Within PET-OMat-S (machine-learned potential), chalcopyrite CuGaS₂ (-3% [110] uniaxial strain) is found to have a mean atomic volume of 18.9 Å^3/atom. When unstrained CuGaS2 (I-42d) is measured, the volume is 18.72 Å³/atom (diffraction).
ordered CdS₀.₂Se₀.₄Te₀.₄ (I4mm) was studied in r2SCAN, where its mean atomic volume equals 25.0 Å^3/atom.
CuF₃ (C2/m) was studied in HSE06+D3(BJ), where its mean atomic volume equals 12.3 Å^3/atom.
Within LDA, ordered In₀.₈Ga₀.₂As₀.₂Sb₀.₈ (R3m) is found to have a mean atomic volume of 31.3 Å^3/atom.
KTlO2 (P-3m1) was studied in MS2, where its mean atomic volume equals 16.1 Å^3/atom.
Within PBEsol, Mg₂ZnN₂ (I4/mmm) (-1% [100] uniaxial strain) is found to have a mean atomic volume of 11.8 Å^3/atom.
AgIn2BiS2 (I-4m2) was studied in LDA, where its mean atomic volume equals 27.5 Å^3/atom.
La₃Y₂LuSb₃Bi₃ (Cm) was studied in PBEsol, where its mean atomic volume equals 31.6 Å^3/atom.
V₄C₃ (Cmmm) was studied in r2SCAN, where its mean atomic volume equals 9.9 Å^3/atom.
Within optB88-vdW, Lu2Rh3Ge (R-3m) is found to have a mean atomic volume of 17.3 Å^3/atom.
Within LDA, GaAlBSbP₂ (C2) is found to have a mean atomic volume of 19.0 Å^3/atom.
CsMgBeI₅ (P1) was studied in HSE06, where its mean atomic volume equals 44.8 Å^3/atom.
ScBiSe2Cl2 (Cm) was studied in r2SCAN+D3(BJ), where its mean atomic volume equals 27.8 Å^3/atom.
ordered CsAgSe₀.₅Te₀.₅ (P4mm) was studied in vdW-DF, where its mean atomic volume equals 35.2 Å^3/atom.
Within PET-MAD-S 1.6 (machine-learned potential), BaSi₂ (P6₃mc) is found to have a mean atomic volume of 26.6 Å^3/atom. In experiments on BaSi2 (P-3m1), the volume is 25.20 Å³/atom (diffraction).
BaPt₄Cd (F-43m) ((001) biaxial strain, ε = +2%) was studied in PET-MAD-S 1.6 (machine-learned potential), where its mean atomic volume equals 19.8 Å^3/atom.
CoB (Pnma) ((001) biaxial strain, ε = -0.8%) was studied in r2SCAN+rVV10, where its mean atomic volume equals 7.4 Å^3/atom. Experimentally, unstrained CoB (Pnma) has a volume of 7.86 Å³/atom (diffraction).
HfRuCoGa (F-43m) was studied in HSEsol, where its mean atomic volume equals 13.9 Å^3/atom.
B₃Al₃P₂Sb₄ (P3m1) was studied in PBEsol, where its mean atomic volume equals 19.0 Å^3/atom.
Within PBEsol, CaSb₂ZrO₆ (R3) is found to have a mean atomic volume of 15.9 Å^3/atom.
L10 PtPd (P4/mmm) was studied in PBEsol, where its mean atomic volume equals 14.7 Å^3/atom.
Ta₂NbRu₆Pt₃ (C2/m) was studied in HSEsol, where its mean atomic volume equals 14.3 Å^3/atom.
Ti2AlN (R3m) was studied in SevenNet-l3i5 (machine-learned potential), where its mean atomic volume equals 13.3 Å^3/atom.
ZnC₂N₂S₂ (C2/m) was studied in rVV10, where its mean atomic volume equals 17.3 Å^3/atom.
Within r2SCAN, Hf2AlN3 (Immm) is found to have a mean atomic volume of 10.7 Å^3/atom.
Within r2SCAN, Pt₂Cd (P-3m1) is found to have a mean atomic volume of 16.3 Å^3/atom.
LaPtSn₃ (I4mm) was studied in r2SCAN, where its mean atomic volume equals 25.8 Å^3/atom.
Ga₂AlBSb₄ (P3m1) ((0001) biaxial strain, ε = -1%) was studied in r2SCAN+SOC, where its mean atomic volume equals 25.8 Å^3/atom.
BaScCuSe₃ (Cmcm) was studied in PBEsol, where its mean atomic volume equals 23.1 Å^3/atom.
Y₄Ga₂Al (R-3m) was studied in BEEF-vdW, where its mean atomic volume equals 25.5 Å^3/atom.
Nb₃Te₂ (I4/mmm) ((001) biaxial strain, ε = +2%) was studied in rev-vdW-DF2, where its mean atomic volume equals 23.6 Å^3/atom.
Within HSE06, Sr₃YO (Pm-3m) is found to have a mean atomic volume of 32.7 Å^3/atom.